DFT results

EAM (force field) gives intermetallic Fe<sub>2</sub>Pt<sub>3</sub>Pd<sub>3</sub> in P4mm a softest optical mode frequency at q = 0 (negative if unstable) of 88.86 cm⁻¹.

PBE+D3(BJ) gives TaMoSSe3 in P3m1 (+2% biaxial strain in the (0001) plane, other dimensions held) a near-Fermi-level density of states (DOS, window half-width ≈ 0.2 eV) of 0.449 states/eV per atom, an E<sub>strain</sub> of 10.38 meV atom⁻¹ and a ⟨σ<sub>∥</sub>⟩ (tension positive) of 4.255 GPa.

r2SCAN+rVV10 predicts that ordered W<sub>0.25</sub>Mo<sub>0.75</sub>O<sub>3</sub> in Pm (under biaxial strain of -2.4% in the (001) plane) has an E<sub>strain</sub> of 13.02 meV atom⁻¹ and a ⟨σ<sub>∥</sub>⟩ (tension positive) of -7.264 GPa.

As measured, unstrained TiBaO3 (P4mm) has a volume of 12.86 Å³/atom (diffraction). DFT (PBEsol) predicts that tetragonal TiBaO<sub>3</sub> in P4mm (uniaxially strained by -2% along [100]) has a volume of 12.6 Å³/atom.

DFT (PBE) predicts that Pb<sub>4</sub>Nb<sub>2</sub>O<sub>9</sub> (lead niobium oxide) in P-3m1 (pressure: 8 GPa) has a m<sub>h</sub>* (harmonic average over directions) of 1.666 m_0.

DFT (PBEsol) predicts that a 2D sheet of BiSbSe<sub>2</sub>Te (biaxial strain ε<sub>∥</sub> = +3%) has an E<sub>strain</sub> of 12.85 meV atom⁻¹ and an average in-plane stress σ<sub>2D</sub> (+ tensile, − compressive) of 2.201 N/m.

GFN1-xTB (tight binding) gives Ge<sub>2</sub>Si in Imm2 (pressure: 2 GPa) a computed direct band gap of 0.645 eV.

DFT-LDA gives rock-salt RbBr in Fm-3m (under biaxial strain of +3% in the (110) plane) a CBM effective mass of 0.34 m_0.

HSE06@PBE gives CaMg<sub>2</sub>As<sub>2</sub> (calcium magnesium arsenide) in P-3m1 a computed bandgap of 1.94 eV.

DFT (PBEsol) predicts that ordered Sn<sub>0.25</sub>Si<sub>0.75</sub> in Fmm2 (under biaxial strain of -0.75% in the (010) plane) has a volume of 24.3 Å³/atom.

DFT (PBE) gives intermetallic WAl<sub>4</sub> in I4/m (under biaxial strain of +2.4% in the (100) plane) (remark: doubtful: the cells may differ in a second way, such as a distortion that only some of them made, so their differences needn't come from the stated change) a near-Fermi-level density of states (DOS, window half-width ≈ 0.2 eV) of 0.368 states/eV per atom, an E<sub>strain</sub> of 0.753 meV atom⁻¹ and a ⟨σ<sub>∥</sub>⟩ (tension positive) of 1.601 GPa.

r2SCAN meta-GGA predicts that Nb<sub>5</sub>CN<sub>4</sub> in R-3m (pressure: 9 GPa) has a lattice parameter a of 3.108 angstrom, a lattice parameter c of 37.92 angstrom, a calculated density of 8.363 g/cm3, a mean nearest-neighbour distance of 2.178 angstrom, a shortest center-to-vertex distance in the C coordination polyhedron of 2.161 angstrom and a maximum first-shell bond length around carbon of 2.161 angstrom.

PET-OMat-S (machine-learned potential) predicts that Ti<sub>3</sub>VO<sub>8</sub> (titanium vanadium oxide) in Cm (under biaxial strain of -1% in the (001) plane) has an E<sub>strain</sub> of 2.368 meV atom⁻¹ and a ⟨σ<sub>∥</sub>⟩ (tension positive) of -2.797 GPa.

DFT (PBEsol) gives InBSb2 in R3m a formation energy from the elements of 0.43 eV atom⁻¹.

MACE-MPA-0 (machine-learned potential) gives CdBe4S4Te in R3m a modulus of rigidity (Hill average) of 31.88 GPa, a Hill-averaged Young's modulus of 82.58 GPa, an elastic tensor component C<sub>11</sub> of 102.8 GPa, an elastic tensor component C<sub>12</sub> of 41.75 GPa, an elastic tensor component C<sub>13</sub> of 41.69 GPa and an elastic tensor component C<sub>33</sub> of 159.2 GPa.

PET-OMat-S (machine-learned potential) gives CsCl-type HgLi (uniaxially strained by +1.5% along [110]) an E<sub>strain</sub> of 0.759 meV atom⁻¹ and a stress along the uniaxial loading direction (positive for tension) of 0.865 GPa.

PBE+U gives Li4SbFe3O8 in C2/m a formation energy from the elements of -1.96 eV atom⁻¹.

DFT (PBEsol) predicts that CuInSnO<sub>4</sub> (copper indium tin oxide) in Pmc2<sub>1</sub> (remark: doubtful: it includes the strain energy of another functional's geometry) has a formation energy from the elements of -1.29 eV atom⁻¹.

PBE+U gives SbVNbO<sub>6</sub> in P-1 a lattice parameter a of 4.927 angstrom, a b-axis length of 5.568 angstrom and a lattice parameter c of 8.687 angstrom.

DFT (PBEsol) predicts that intermetallic MgAg<sub>2</sub> in Immm has a near-Fermi-level density of states (DOS, window half-width ≈ 0.4 eV) of 0.303 states/eV per atom and an energy per atom referenced to the Fd-3m structure of -82.44 meV atom⁻¹.

PET-OMat-S (machine-learned potential) gives ordered Ti<sub>0.5</sub>Zr<sub>0.5</sub>N in P-6m2 (+3% biaxial strain parallel to (10-10), zero out-of-plane strain) an E<sub>strain</sub> of 33.87 meV atom⁻¹ and a ⟨σ<sub>∥</sub>⟩ (tension positive) of 14.65 GPa.

r2SCAN meta-GGA gives HfTiIr2Si4 in Pm a formation energy from the elements of -0.51 eV atom⁻¹.

DFT-LDA gives RbPbBr<sub>3</sub> (rubidium lead bromide) in Pm-3m (pressure: 2 GPa) a volume of 35.5 Å³/atom.

DFT (PBE) gives Ag2ZnO2 in P21/c (-2% biaxial strain in the (100) plane) a volume of 14.9 Å³/atom.